OFR2 predicts that rock-salt CeN has an atomic volume of 15.9 Å³/atom. In the lab, CeN (Fm-3m) shows a volume of 15.73 Å³/atom (diffraction).
PET-OMATPES (a learned potential that was trained on r2SCAN), at its own relaxed structure and not DFT's predicts that ferruccite (NaBF4) (Cmcm) has an atomic volume of 11.3 Å³/atom. In experiments on it, the volume is 12.11 Å³/atom (diffraction).
revTPSS gives FeB-type ZrSi an atomic volume of 17.4 Å³/atom. Measurements on it find a volume of 17.41 Å³/atom (diffraction).
r2SCAN meta-GGA predicts that VMoO5 (#85) has an atomic volume of 13.6 Å³/atom. Experimentally, it has a volume of 13.30 Å³/atom (diffraction).
PBE0 gives rutile NiF2 (#136) an atomic volume of 11.2 Å³/atom. As measured, it has a volume of 11.11 Å³/atom (diffraction).
r2SCAN meta-GGA predicts that β-Ge3N4 (P63/m) has an atomic volume of 12.4 Å³/atom.
RPBE predicts that CrB (Cmcm) has an atomic volume of 8.5 Å³/atom. Measurements on it find a volume of 8.55 Å³/atom (diffraction).
r2SCAN+rVV10 gives RbInS2 (#15) an atomic volume of 29.4 Å³/atom. When it is measured, the volume is 29.33 Å³/atom (diffraction).
optB86b-vdW predicts that α-Al2O3 (R-3c) has an atomic volume of 8.7 Å³/atom. Experiment gives Al2O3 (R-3c) a volume of 8.53 Å³/atom (diffraction).
PBE0 predicts that YbIn3 (Pm-3m) has an atomic volume of 25.5 Å³/atom. In experiments on YbIn3 (Pm-3m), the volume is 24.60 Å³/atom (diffraction).
BEEF-vdW gives alpha-Fe2O3 (#167) an atomic volume of 10.3 Å³/atom. When Fe2O3 (R-3c) is measured, the volume is 10.06 Å³/atom (diffraction).
HSE06+D3 gives EuF2 (Fm-3m) an atomic volume of 16.3 Å³/atom. In the lab, it shows a volume of 16.23 Å³/atom (diffraction).